| Compound | Space group | Case | measured | Functional | Calculated energy gap [eV] |
|---|---|---|---|---|---|
| Al4GaAs3Sb2(11-20) slab | #160 | 8.3 Å film | - | rSCAN | 1.2 |
| rock-salt SnSe(1 1 0) slab | - | 6.3 Å film | bulk SnSe (orthorhombic Pnma layered): band gap 0.86 eV (300 K, earlier reports) | HSE03 | 0.0 |
| AlGaSe2 | - | sheet | - | PBE0@PBE | 3.6 |
| tetragonal HfO2(1 0 0) slab | - | 8.9 Å film | bulk HfO2 (amorphous): band gap 5.7 eV (electron energy loss spectroscopy) | DFT-PBE | 3.3 |
| AlInPSb(11-20) slab | #160 | 6.4 Å film | - | HSE06@PBE | 1.0 |
| TaGe2 | - | (0001) film, about 11 Å thick, with As for the outermost Ge | - | DFT-PBEsol | 0.0 |
| LaCu2Si2 | I4/mmm | (100) surface, 6.2 Å film | bulk LaCu2Si2 (ThCr2Si2 type, I4/mmm): band gap 0 eV (a metal, no gap) | rSCAN | 0.0 |
| GaTeCl | Pnnm | - | - | r2SCAN+D3(BJ)-ATM | 2.6 |
| orthorhombic PdS2(0 1 0) slab | - | 5.6 Å film | bulk PdS2 (Pbca): band gap 0.7 eV | DFT-PBE | 0.7 |
| TiSi | - | (100) film, about 11 Å thick, with Nb for the outermost Ti | - | DFT-PBE | 0.0 |
| 2H-AlAuO2 | - | - | - | HSE06@PBE | 1.5 |
| KF(1 1 0) slab | #225 | 20.6 Å film | bulk KF (rocksalt, Fm-3m): band gap 10.7 eV | PBE+D3(BJ) | 4.7 |